Task: estimate the MACE-MPA-0 (machine-learned potential) result for orthorhombic NiPdCoMn (space group Pmmm) ((001)-plane biaxial strain: -0.5%).
Answer: energy relative to the unstrained cell 0.416 meV/atom and mean in-plane stress, positive in tension -1.050 GPa

Task: estimate the GGA-PBEsol result for Ga6AlAs7 (space group R3m) (-3% uniaxial strain along [1-100]).
Answer: lattice constant a 3.927 Å, lattice constant c 68.96 Å, density 5.143 g/cm³, mean distance to the nearest neighbour 2.424 Å, shortest distance from Al to its first shell of neighbours 2.427 Å and longest distance from Al to its first shell of neighbours 2.459 Å

Task: estimate the PET-OMAD-S (machine-learned potential) result for orthorhombic AgZr2 (space group Cmcm).
Answer: formation energy -0.03 eV per atom

Task: estimate the vdW-DF-C09 result for tetragonal Sr6CN2Te (space group P4/mmm) (remark: doubtful: it includes the strain energy of another functional's geometry).
Answer: formation energy -0.69 eV per atom

Task: estimate the HSE06@PBE result for triclinic SnSiGe2O8 (space group P-1) ((001)-plane biaxial strain: -0.5%).
Answer: theoretical band gap 3.85 eV

Task: estimate the GGA-PBE result for wurtzite ZnSe (space group P63mc) ((0001)-plane biaxial strain: -3%).
Answer: electron effective mass 0.10 electron masses
In the lab, unstrained ZnSe (cubic, F-43m) shows an electron mass of 0.16 m_e.

Q: What does GGA-PBEsol give for cubic TiBaO3?
A: The lattice constant a is 3.979 Å, the density is 6.149 g/cm³, the mean distance to the nearest neighbour is 2.154 Å, the shortest distance from O to its first shell of neighbours is 1.989 Å and the longest distance from O to its first shell of neighbours is 1.989 Å.
In the lab, it shows a = 3.98 Å (perovskite (E2_1), indexed as cubic perovskite type) and a density of 6.02 g/cm³ (cubic).

Task: estimate the GGA-PBEsol result for willemite-II Si3N4 (space group I-43d) (+3% biaxial strain in the (001) plane, other dimensions held).
Answer: mean distance to the nearest neighbour 1.779 Å, shortest distance from Si to its first shell of neighbours 1.779 Å and longest distance from Si to its first shell of neighbours 1.785 Å

Q: What does rVV10 give for herzenbergite (SnS)?
A: The shear modulus (Hill average) is 17.86 GPa, the Young's modulus (Hill average) is 45.03 GPa and the Poisson's ratio (Hill average) is 0.260.
In the lab, SnS (Pnma) shows a shear modulus of 23.11 GPa (polycrystal, 97% dense, ultrasonic speeds), a Young's modulus of 39.6 GPa (ultrasonic pulse echo) and a Poisson's ratio of 0.37 (ultrasonic pulse echo).

Q: What does revPBE give for tetragonal FeAlNi2 (space group P4/mmm)?
A: The theoretical band gap is 0.00 eV.

Q: What does r²SCAN give for Mo2Se3Te (space group P3m1) (+0.5% biaxial strain in the (0001) plane)?
A: The hole mass (harmonic mean over directions) is 1.011 m_e.

Task: estimate the revPBE result for rhombohedral CrLa2CaO6 (space group R-3).
Answer: magnetic moment 0.20 μB per atom